First-principles data

Task: estimate the DFT-LDA result for Zr2Si2SeS in P4mm.
Answer: volume 17 Å^3/atom

Task: estimate the PET-OMAD-S+D3(BJ) (machine-learned potential) result for HfSn2S4Se2 in Cm.
Answer: volume 22 Å^3/atom

Q: What does BEEF-vdW give for CsLaTe2O8 in P-3m1?
A: The volume is 25 Å^3/atom.

Task: estimate the DFT-LDA result for MgHfIrRh in F-43m.
Answer: volume 15 Å^3/atom

Task: estimate the SCAN result for RhAl3 in Pm-3n.
Answer: volume 14 Å^3/atom

Q: What does DFT-LDA give for CsCl-type LiPd?
A: The volume is 12 Å^3/atom.
In the lab, LiPd (Pm-3m) shows a volume of 13.31 Å³/atom (diffraction).

Q: What does r2SCAN+D3(BJ) give for HfTiTe6 in Pm?
A: The volume is 28 Å^3/atom.

Q: What does PET-MAD-S 1.6 (machine-learned potential) give for Mg2Pd3Sb in P-3m1 (-1.2% isotropic strain within the (0001) plane)?
A: The volume is 16 Å^3/atom.

Q: What does DFT (PBEsol) give for YAgNiGe2 in I-4m2?
A: The volume is 17 Å^3/atom.

Task: estimate the DFT (PBEsol) result for ZrNbAs in I4/mmm (-1.6% isotropic strain within the (001) plane).
Answer: volume 18 Å^3/atom

Q: What does HSE06 hybrid DFT give for SrPdAl3 in Fmm2?
A: The volume is 21 Å^3/atom.

Q: What does PBEsol+D3 give for Sn7Ge3PbSi in P3m1 (at 4.5 GPa)?
A: The volume is 28 Å^3/atom.

Task: estimate the N12 result for Rh4PtAl5 in P4/mmm.
Answer: volume 13 Å^3/atom

Task: estimate the r2SCAN meta-GGA result for zincblende InP in F-43m (+0.8% [110] uniaxial strain).
Answer: volume 26 Å^3/atom
As measured, unstrained InP (F-43m) has a volume of 25.27 Å³/atom (diffraction).

Q: What does MACE-MPA-0 (machine-learned potential) give for ZrHfNiSi3 in Amm2?
A: The volume is 16 Å^3/atom.

Q: What does vdW-DF-cx give for Ba2SeF2 in I4/mmm?
A: The volume is 24 Å^3/atom.

Q: What does DFT (PBEsol) give for Sn3Ge2C in I-4m2?
A: The volume is 24 Å^3/atom.

Task: estimate the DFT (PBEsol) result for CsKRb2Te2 in P-3m1.
Answer: volume 41 Å^3/atom

Q: What does GFN1-xTB (tight binding) give for Ti3N in R-3c?
A: The volume is 14 Å^3/atom.

Q: What does DFT (PBEsol) give for A15 Ta3Pt?
A: The volume is 17 Å^3/atom.

Q: What does DFT-LDA give for cubic CaF2?
A: The volume is 13 Å^3/atom.
Experimentally, CaF2 (Fm-3m) has a volume of 13.59 Å³/atom (diffraction).

Task: estimate the optB86b-vdW result for GeP in P-3m1 (remark: doubtful: it relaxed to a cell whose proportions differ from the given one's by over 8%).
Answer: volume 20 Å^3/atom
As measured, GeP (C2/m) has a volume of 20.75 Å³/atom (90 K, diffraction).

Q: What does r2SCAN+D3(BJ)-ATM give for RbNaAuBi in Ama2?
A: The volume is 33 Å^3/atom.

Task: estimate the DFT-LDA result for MgZnSe2 in P-4m2 (+0.75% isotropic strain within the (001) plane).
Answer: volume 24 Å^3/atom

Q: What does HISS+SOC give for La4PAsSb2 in P2/m (-1% [001] uniaxial strain)?
A: The volume is 32 Å^3/atom.

Task: estimate the DFT-LDA result for Ga3AlP4 in I-42m.
Answer: volume 20 Å^3/atom

Q: What does HSE06 hybrid DFT give for SnTaNbO6 in Cm (+0.5% isotropic strain within the (001) plane)?
A: The volume is 15 Å^3/atom.

Q: What does DFT (PBEsol) give for Hf3Nb5Ru4 in I4/mmm (+2% [001] uniaxial strain)?
A: The volume is 17 Å^3/atom.

Q: What does DFT (PBEsol) give for MgFeNi2C in P4/mmm (-1% [100] uniaxial strain)?
A: The volume is 11 Å^3/atom.

Task: estimate the HSE06 hybrid DFT result for V3Cu2 in I4/mmm (at 3 GPa).
Answer: volume 12 Å^3/atom

Task: estimate the DFT-LDA result for LiAgO2 in Pmna.
Answer: volume 11 Å^3/atom

Q: What does DFT-LDA give for Pd9CdIn2 in P-3m1?
A: The volume is 15 Å^3/atom.